First-principles data

Task: estimate the r2SCAN result for orthorhombic La₂Br₄ICl in Amm2 (+1.2% shear strain between [010] and [100]) (remark: without LO-TO splitting).
Answer: ω_max(Γ) 214 cm-1

Task: estimate the SevenNet-l3i5 (machine-learned potential) result for orthorhombic intermetallic Ta₇W in Cmmm (remark: without LO-TO splitting).
Answer: ω_max(Γ) 159 cm-1

Q: What does MACE-MPA-0 (machine-learned potential) give for monoclinic Rb₂SeBr₄I₂ in C2/m (remark: without LO-TO splitting)?
A: The ω_max(Γ) is 189 cm-1.

When unstrained CdSe (wurtzite, P63mc) is measured, the zone-centre TO phonon is 172 cm⁻¹ (single crystal, E1).
Task: estimate the HSE06 result for rock-salt CdSe (-2.4% biaxial strain in the (110) plane) (remark: without LO-TO splitting).
Answer: ω_max(Γ) 122 cm-1

Q: What does PET-OMat-S (machine-learned potential) give for Ga5PAsSb3 in R3m (+1% uniaxial strain along [11-20]) (remark: without LO-TO splitting)?
A: The ω_max(Γ) is 327 cm-1.

When unstrained InAs (F-43m) is measured, the highest zone-centre phonon is 215 cm⁻¹ (polycrystal, far-infrared reflectivity).
Task: estimate the optB88-vdW result for rock-salt InAs in Fm3̄m (-3% uniaxial strain along [110]) (remark: without LO-TO splitting).
Answer: ω_max(Γ) 117 cm-1

Task: estimate the PBEsol result for AgAlSe2O8 in C2/m (remark: without LO-TO splitting).
Answer: ω_max(Γ) 919 cm-1

Experimentally, SnS2 (P-3m1) has a highest zone-centre phonon of 339 cm⁻¹ (single crystal, room-temperature far-infrared reflectivity).
Task: estimate the LDA result for SnS2 in Ibam (remark: without LO-TO splitting).
Answer: ω_max(Γ) 388 cm-1

Task: estimate the PET-OMAD-S (machine-learned potential) result for A15 Ta₃Au (remark: without LO-TO splitting).
Answer: ω_max(Γ) 231 cm-1

Q: What does HSE06 give for tetragonal intermetallic Zr₂TiCu in P4/mmm (+1% biaxial strain in the (100) plane) (remark: without LO-TO splitting)?
A: The ω_max(Γ) is 238 cm-1.

Q: What does PBEsol give for monoclinic ordered Bi₂S₀.₅Se₂.₅ in C2/m (remark: without LO-TO splitting)?
A: The ω_max(Γ) is 199 cm-1.

Task: estimate the AM05 result for CaSc3 in P-6m2 (remark: without LO-TO splitting).
Answer: ω_max(Γ) 234 cm-1

Q: What does PBEsol give for tetragonal Y₂HfN₃ (yttrium hafnium nitride) in I4/mmm (remark: without LO-TO splitting)?
A: The ω_max(Γ) is 563 cm-1.

Task: estimate the r2SCAN result for monoclinic AlIn₂Se₂O₂ in C2/m (remark: without LO-TO splitting).
Answer: ω_max(Γ) 599 cm-1

Q: What does PET-OMat-S (machine-learned potential) give for SnGe4C in I-4m2 (at 1 GPa) (remark: without LO-TO splitting)?
A: The ω_max(Γ) is 467 cm-1.

Task: estimate the HSEsol result for hexagonal intermetallic BaLa in P6̄m2 (remark: without LO-TO splitting).
Answer: ω_max(Γ) 90 cm-1